Simulation summary

Compound; Space group; Case; Method; Remark; Result; lab value
tetragonal Ga₃N₂As; I4̄m2; -; PBE+D3(BJ); doubtful: it includes the strain energy of another functional's geometry; formation energy -0.20 eV per atom; -
trigonal WMoSe₃Te; P3m1; substitutional Br on the Te site, 1 of 4 replaced; rev-vdW-DF2; -; "lattice constant a 3.337 Å; lattice constant c 13.36 Å; mean distance from the doped site to its 3 nearest neighbours 2.639 Å; change in volume per atom -0.934 %"; -
tetragonal Sr₄Zr₂SnPbO₁₂; P4/m; -; SCAN; doubtful; hole mass (harmonic mean over directions) 2.540 m_e; -
rutile-type SiO₂; -; (001) surface plane, 6.7-Å-thick slab; r2SCAN; -; ionization potential 7.14 eV; SiO2 (amorphous): ionisation energy = 9.4 eV
rhombohedral Ag; R3̄m; (101̄1) surface plane, 7.4-Å-thick slab; r2SCAN; -; work function 4.39 eV; Ag (Fm-3m): work function = 4.7 eV (clean surface)
trigonal NaGaSSe; P3m1; -; MACE-MPA-0 (machine-learned potential); -; bulk modulus 46 GPa; -
cubic TaMn₂Al; Fm3̄m; (110) surface plane, 8.4-Å-thick slab; PBE; -; net magnetic moment 0.81 μB per atom; -
monoclinic NbSeSBr₂; C2/m; substitutional As on the S site, 1 of 6 replaced; HSE06@PBE; doubtful; calculated widest gap near the Fermi level 0.980 eV; -
monoclinic Si₉C₈N; Cm; closely spaced impurity pair; LDA; doubtful; interaction energy of the pair (negative for attraction) 0.144 eV; -
trigonal Ga₆P₅As; P3m1; neutral P vacancy (site 3 of 5), 48-atom supercell, referenced to the pure elements; MACE-MPA-0 (machine-learned potential); -; formation energy 2.65 eV; -
Y4InAlN6; P3m1; neutral In-on-Y antisite (site 4 of 4), 36-atom cell, from the pure elements; PET-OMat-S (machine-learned potential); -; formation energy 3.88 eV; -
M'-YTaO₄; P2/c; (010) surface plane, 5.4-Å-thick slab; BLYP; -; ionization potential 7.28 eV; -
monoclinic GeSi₄; C2/m; -; PET-OMat-S (machine-learned potential); -; volume 21.0 Å³ per atom; -
Ti3ZrO8; Pmm2; neutral O vacancy (site 5 of 6), 48-atom cell; PBEsol; -; "calculated widest gap near the Fermi level 2.456 eV; calculated gap between filled and empty levels 0.000 eV"; -
Zr2As3PS12; Pm; -; PBEsol; doubtful; hole mass (harmonic mean over directions) 0.839 m_e; -
In4Ga2Se5S; -; neutral Ga-on-In antisite (site 2 of 4) in a sheet, 36-atom cell; PBE; doubtful; electron affinity 4.21 eV; -
monoclinic ScInGa₃AlN₆; Cm; -; LDA; doubtful; hole mass (harmonic mean over directions) 1.264 m_e; -
monoclinic BiSbTe₃; Cm; two-dimensional structure, 2-layer-thick film; PBE+D3; -; electron affinity 4.33 eV; -
In₂GaAs₃; -; thin (112̄0)-oriented layer, ≈11-Å-thick layer, film plane {110} in the underlying cubic frame, outermost As exchanged for Sb; HSE06@PBE; -; ionization potential 5.03 eV; -
monoclinic SnC₃O₈; C2; substitutional Al on the C site (site 2 of 2), 1 of 6 replaced; vdW-DF2; doubtful: it includes the strain energy of another functional's geometry; substitution energy -6.31 eV; -
ScInAl2O6; P-3m1; (10-10) surface, 8.4 Å film; SevenNet-l3i5 (machine-learned potential); -; surface energy 0.98 J/m²; -
orthorhombic Ni₂GeSi; Pmc2₁; (010) surface plane, 16.9-Å-thick slab; optB88-vdW; doubtful: it includes the strain energy of another functional's geometry; surface energy 2.01 J/m²; -
monoclinic GeSi₂N₄; Pm; -; PBE; doubtful; formation energy -0.73 eV per atom; -
β-Sn₃N₄; -; (0001) surface plane, 3.4-Å-thick slab; r2SCAN; -; ionization potential 6.32 eV; Sn3N4 (Fd-3m): ionisation energy = 5.9 eV (film)
HfSSe; P2/m; sheet, 2 layers; SevenNet-0+D3(BJ) (machine-learned potential); -; cleavage energy 0.44 J/m²; -
rhombohedral Y₂GaInN₄; R3̄m; neutral In vacancy, 32-atom supercell; r2SCAN+D3(BJ); doubtful: the moment doesn't fit the electron count, so bands are partly filled on this k-mesh; "calculated widest gap near the Fermi level 1.941 eV; calculated gap between filled and empty levels 0.000 eV"; -
monoclinic Na₃AlP₂; C2/c; neutral Al vacancy, 24-atom supercell; LAK; -; "net spin moment of the cell 3 μB; largest spin moment on one atom 0.296 μB"; -
cubic AlCl₃; Pm3̄m; -; HSE06@PBE; -; calculated band gap 2.03 eV; -
rhombohedral Pb₂SeTe; R3̄m; (112̄0) surface plane, 8.9-Å-thick slab; HSE06; -; calculated band gap 1.42 eV; bulk PbSe0.5Te0.5 (alloy, Fm-3m): band gap = 0.3 eV (300 K, optical gap)
cubic MnW₃; Fm3̄m; -; SevenNet-0 (machine-learned potential); -; formation energy 0.01 eV per atom; -
monoclinic In₄GaAs₂Sb₃; Cm; -; PBEsol; -; formation energy -0.11 eV per atom; -
trigonal Ga₂AlP₃; P3m1; -; r2SCAN; -; "calculated widest gap near the Fermi level 1.792 eV; calculated gap between filled and empty levels 1.792 eV"; -